Calculated properties

| formula | space group | system | method | remark | result | measured |
|---|---|---|---|---|---|---|
| ordered W0.25Mo0.75Te2 | Pmm2, No. 25 | ε_[100] = -1%, uniaxial | HSE06@PBE | - | calculated band gap 1.12 eV | - |
| WVS3Se | P3m1, No. 156 | - | r²SCAN | - | electronic density of states near the Fermi level (within about 0.2 eV) 0.097 states/eV per atom; spin polarization near EF -51.87 %; max. atomic spin moment ms 0.865 μB | - |
| CuBiBr2I2 | P2/m, No. 10 | at a pressure of 4.5 GPa | r2SCAN+rVV10 | doubtful | mh* (harmonic average over directions) 0.801 m_0 | - |
| titanium monosilicide | Cmmm, No. 65 | - | r²SCAN | - | electronic density of states near the Fermi level (within about 0.2 eV) 0.536 states/eV per atom | - |
| W2SeTe3 | - | sheet | GGA-PBE | - | calculated minimum direct band gap 1.148 eV | - |
| β-brass (CuZn) | - | biaxially strained by -2.4% in the (110) plane | SevenNet-l3i5 (machine-learned potential) | - | cell volume per atom 12.7 Å3/atom | unstrained CuZn (Pm-3m): volume 12.77 Å³/atom (diffraction) |
| lutetium niobate | P-4m2, No. 115 | - | GGA-PBE | doubtful | electron band mass 0.61 m_0 | - |
| NbVO4 | Cmmm, No. 65 | - | optB86b-vdW | not the ground state | magnetization M 0.00 μ_B/atom | - |
| manganese nickel nitride | P-4m2, No. 115 | (001) in-plane biaxial strain of +2.4%, no out-of-plane cell relaxation | SevenNet-l3i5 (machine-learned potential) | doubtful | total energy per atom referenced to zero strain 12.29 meV atom⁻¹; mean in-plane stress (negative in compression) 6.625 GPa | - |
| W2NiAl5 | P4/mmm | - | EAM (force field) | - | c44 46.36 GPa; Poisson's ratio (Hill) 0.403 | - |
| BAlAsBi | P3m1, No. 156 | - | PET-OMat-S (machine-learned potential) | - | lowest zone-center optical phonon frequency (negative if imaginary) 42.39 cm⁻¹ | - |
| ZrTaGe2 | Pmmm, No. 47 | - | PBEsol+SOC | - | electronic density of states near the Fermi level (within about 0.2 eV) 0.518 states/eV per atom | - |
| Pb3ZrHf2O9 | Cmm2 | - | GGA-PBE | - | crystal density 9.116 g/cc; average nearest-neighbor distance ⟨dNN⟩ 2.154 angstrom; lattice parameter a 5.885 angstrom; unit cell dimension b 17.65 angstrom; unit-cell parameter c 4.257 angstrom; average first-shell bond length around the Hf site 2.007 angstrom | - |
| HfZrCN | Pmn2_1, No. 31 | - | GGA-PBE | - | cell volume per atom 12.4 Å3/atom | - |
| Pt4PbBi2Sb | Pmm2 | +1.5% biaxial strain in the (001) plane | GGA-PBE | - | cell volume per atom 23.3 Å3/atom | - |
| iridium ditelluride | Pnnm, No. 58 | - | GGA-PBE | without LO-TO splitting | highest-frequency Γ mode without LO–TO splitting 188 cm⁻¹ | - |